Calculated properties

r²SCAN+rVV10 gives CoPtPd2Si5 in P3m1 a density of states within about 0.2 eV of the Fermi level of 0.347 states/eV per atom.

BEEF-vdW predicts that ZrNb2WSe8 in Pmm2, orthorhombic (same cell size and shape as VNb2WSe8) has a density of states within about 0.4 eV of the Fermi level of 0.573 states/eV per atom.

r²SCAN+D3(BJ)-ATM gives C7H5N (benzonitrile) in Pc, monoclinic a mean electron mass of 2.20 electron masses.

r²SCAN predicts that Sc5HfCu4 in P4/mmm, tetragonal has a density of states within about 0.2 eV of the Fermi level of 0.759 states/eV per atom, a shear modulus (Hill average) of 43.83 GPa, a Young's modulus (Hill average) of 113.2 GPa, an elastic constant C11 of 146.8 GPa, an elastic constant C12 of 62.45 GPa and an elastic constant C13 of 64.15 GPa.

PET-MAD-S 1.6 (machine-learned potential) predicts that FrK2Cu3Sb2 in R-3m has a bulk modulus of 22 GPa.

GGA-PBEsol gives ZrPd5Zn in P4/mmm, tetragonal an elastic constant C44 of 80.64 GPa, a Poisson's ratio (Hill average) of 0.330, a longitudinal speed of sound in a polycrystal of 4.861 km/s, a transverse speed of sound in a polycrystal of 2.449 km/s and an elastic Debye temperature of 325.7 K.

PET-MAD-S 1.6 (machine-learned potential) predicts that TiTa3C2 in C2/m, monoclinic has an energy of formation of -0.76 eV per atom.

r²SCAN predicts that TiSe (titanium monoselenide) in Pnma, orthorhombic (-1.2% biaxial strain parallel to (001)) has a lattice constant a of 6.388 Å, a lattice constant b of 3.439 Å, a lattice constant c of 6.303 Å, a density of 6.084 g/cm³, a mean distance to the nearest neighbour of 2.526 Å and a shortest distance from Ti to its first shell of neighbours of 2.526 Å. Experimentally, TiSe (Pnma) has a = 6.462, b = 3.494, c = 6.222 Å (diffraction, on the paper's own axes).

SevenNet-0 (machine-learned potential) predicts that CeCo2Al3 in P6/mmm, hexagonal has a shear modulus (Hill average) of 44.80 GPa, a Young's modulus (Hill average) of 119.2 GPa, an elastic constant C11 of 160.9 GPa, an elastic constant C12 of 88.40 GPa, an elastic constant C13 of 92.87 GPa and an elastic constant C33 of 190.6 GPa.

PET-OMat-S (machine-learned potential) gives In2AlSe4 in P-421m, tetragonal a volume of 30.1 Å³ per atom.

rev-vdW-DF2 predicts that FeNbGe2 in Pmmn (spins up-down-up-down) has a net moment of 0.00 μB per atom.

HSE gives defect chalcopyrite manganese gallium selenide (uniaxially strained by -0.5% along [001]) an onset of strong absorption (10 per μm) of 3.627 eV, a reflectance at 589 nm of 19.50 %, a refractive index at 589 nm of 2.582, an extinction coefficient at 589 nm of 0.000, a refractive index at 193 nm of 2.438 and an extinction coefficient at 193 nm of 1.763.